crystal & symmetry & system & functional & remark & formation energy from the elements [eV atom⁻¹] & experiment \\
\hline
TiHfGe$_{2}$Si$_{2}$ & F222, no. 22 & - & DFT (PBEsol) & - & -0.55 & - \\
Rb$_{2}$N$_{2}$O$_{3}$Se$_{3}$ & Pm, no. 6 & - & DFT-LDA & doubtful: it includes the strain energy of another functional's geometry & -0.60 & - \\
ScHf$_{3}$N$_{4}$ & Pm$\bar{3}$m, no. 221 & - & r2SCAN meta-GGA & - & -2.01 & - \\
MoNbN$_{2}$ & Pmm2, no. 25 & - & r2SCAN meta-GGA & - & -0.88 & - \\
MnTi$_{2}$Ca$_{2}$O$_{8}$ & C2/m, no. 12 & - & DFT (PBEsol) & - & -2.91 & - \\
hexagonal MoSi$_{2}$ & - & - & PET-OMAD-S (machine-learned potential) & - & -0.58 & MoSi2 (I4/mmm): formation enthalpy -131.9 kJ/mol, or -0.4557 eV/atom (298 K) \\
Cs$_{3}$As$_{2}$I$_{9}$ & P$\bar{3}$m1, no. 164 & - & LAK & doubtful: it includes the strain energy of another functional's geometry & -1.08 & - \\
ScAlO3 & C2/m & - & r2SCAN meta-GGA & doubtful: it includes the strain energy of another functional's geometry & -3.60 & - \\
ScYP$_{2}$O$_{8}$ & I$\bar{4}$m2, no. 119 & - & DFT (PBE) & doubtful: it includes the strain energy of another functional's geometry & -2.93 & - \\
AuCu3-type Pb$_{3}$La & - & - & vdW-DF & doubtful: it includes the strain energy of another functional's geometry & -0.37 & formation enthalpy -229.3 kJ/mol (300 K, direct isoperibol calorimetry) \\
CrVO$_{2}$Cl$_{2}$ & Pmm2, no. 25 & 2D slab, layer number N = 1 & rev-vdW-DF2 & - & -1.81 & - \\
Bi$_{2}$NbTa & Pc, no. 7 & - & r2SCAN meta-GGA & doubtful: it includes the strain energy of another functional's geometry & 0.41 & - \\
TiCrN2 & P4/mmm & - & DFT (PBE) & doubtful: it includes the strain energy of another functional's geometry & -1.18 & - \\
Fe$_{2}$LaGe$_{2}$ & I4/mmm, no. 139 & - & r2SCAN meta-GGA & doubtful: it includes the strain energy of another functional's geometry & -0.27 & - \\
Li8Na4Hg3Pb & Pm-3m & - & DFT (PBEsol) & - & -0.22 & - \\
Rb2FBr & P4/mbm & - & DFT (PBEsol) & doubtful: it includes the strain energy of another functional's geometry & -2.19 & - \\